Compound  Space group  System  observed  Functional  Remark  Result
Cu1 In1 Mg1 Ti1  P4mm, no. 99  -  -  GGA-PBEsol  without LO-TO splitting  top zone-centre optical mode 241 cm^-1
RuO2  P42/mnm  +1.5% biaxial strain in the (110) plane  unstrained RuO2 (rutile, P42/mnm): highest zone-centre phonon = 716 cm⁻¹ (single crystal, B2g, highest of Raman-active modes only, Raman scattering)  GGA-PBEsol  without LO-TO splitting  top zone-centre optical mode 700 cm^-1
Be2Cd3STe4  Imm2  at 8 GPa  -  HSE06  -  calculated bandgap energy 2.05 eV
Al1 Ge1 Ni1  F-43m, no. 216  P = 8 GPa  -  r²SCAN+SOC  -  mean density of states in a window of roughly ±0.2 eV centred on E<sub>F</sub> 0.316 states/eV per atom; ⟨v<sub>F</sub>⟩ 9.376 10⁵ m/s
Mn1 Pt1 Te4  P2/m, no. 10  -  -  PBEsol+DMFT  not the ground state  largest screened d-shell local moment in the paramagnetic phase 3.509 μB; largest instantaneous d-shell magnetic moment 3.673 μB
Al3 Ga1 S1 Se2 Te1  Pm, no. 6  -  -  PET-MAD-S 1.6+D3(BJ) (machine-learned potential)  -  B<sub>0</sub> 32 GPa
GaBNP  Pmc21  -  -  vdW-DF2  -  calculated bandgap energy 0.39 eV
As3 Nb3 P1 Sb2 Ta3  C2, no. 5  P = 6 GPa  -  HISS  -  atomic volume 17.4 Å³/atom
Hg1 S3 Te1 Zn3  P3m1, no. 156  -  -  PET-MAD-S 1.6 (machine-learned potential)  -  B<sub>0</sub> 61 GPa
Ag2 B1 Se4 Tl1  I-4, no. 82  -  -  PET-OMAD-S (machine-learned potential)  -  wavenumber of the lowest-lying optical phonon at the Brillouin zone centre (negative if imaginary) 29.74 cm^-1
Cd1 S3 Zn2  I-4m2, no. 119  under biaxial strain of +0.75% in the (001) plane  -  r²SCAN  -  calculated lowest direct bandgap 2.132 eV
Mg1 O4 Zn3  Cmmm, no. 65  -  -  r²SCAN  -  longest center-to-vertex distance in the O coordination polyhedron 2.152 Å
ZrTeS4  P2/m  -  -  HSE06+D3(BJ)  -  calculated lowest direct bandgap 1.434 eV; directional harmonic mean hole mass ⟨1/m<sub>h</sub>*⟩⁻¹ 0.190 m₀
Ga4 S2 Se1 Te1  Cm, no. 8  -  -  rVV10  -  atomic volume 26.0 Å³/atom
Sc6Pt4AlGa  C2/m  -  -  LAK  doubtful: it includes the strain energy of another functional's geometry  E<sub>f</sub> -1.11 eV per atom
Au2InSnSb2  R3m  -  -  HSE06  -  atomic volume 25.5 Å³/atom
Al1 Ga5 N2 P4  P3m1, no. 156  under biaxial strain of -1.6% in the (11-20) plane  -  AM05  -  calculated bandgap energy 0.00 eV
Al5 N2 P2 Sb1  R3m, no. 160  -  -  PET-OMat-S (machine-learned potential)  -  atomic volume 17.5 Å³/atom
Cd3 S1 Te3 Zn1  Cm, no. 8  -  -  r²SCAN  -  directional harmonic mean hole mass ⟨1/m<sub>h</sub>*⟩⁻¹ 0.247 m₀
Mg3BN3  P63/mmc  -0.75% biaxial strain in the (0001) plane  unstrained Mg3BN3 (P63/mmc): volume = 12.46 Å³/atom (diffraction)  rev-vdW-DF2  -  atomic volume 12.6 Å³/atom
Al3 Ir2 Sc1  P6/mmm, no. 191  -  -  MACE-MPA-0 (machine-learned potential)  -  single-crystal elastic constant C44 80.25 GPa; ν<sub>H</sub> 0.292; longitudinal sound velocity v<sub>l</sub> (polycrystalline) 5.131 km s⁻¹; polycrystalline transverse sound velocity 2.779 km s⁻¹; Debye temperature from elastic wave velocities 365.2 K
Mg4 Pb1 S2 Se2 Te1  Cm, no. 8  -  -  r²SCAN  -  atomic volume 22.7 Å³/atom
Ag1 Mo1 Ni2  I-4m2, no. 119  in the unit cell of MoRuNi<sub>2</sub>  -  r²SCAN  -  mean density of states in a window of roughly ±0.2 eV centred on E<sub>F</sub> 0.980 states/eV per atom; ⟨v<sub>F</sub>⟩ 2.397 10⁵ m/s; maximum site-projected spin moment 0.000 μB; polarization-averaged intraband plasma energy 3.764 eV; basal-plane Drude plasma energy ħω_p 4.330 eV; bare c-axis plasma frequency ω<sub>p</sub>,c 2.238 eV
Ge3 O8 Pb1  Cmmm, no. 65  in the unit cell of SnGe<sub>3</sub>O<sub>8</sub>  -  HSE06  -  calculated lowest direct bandgap 2.687 eV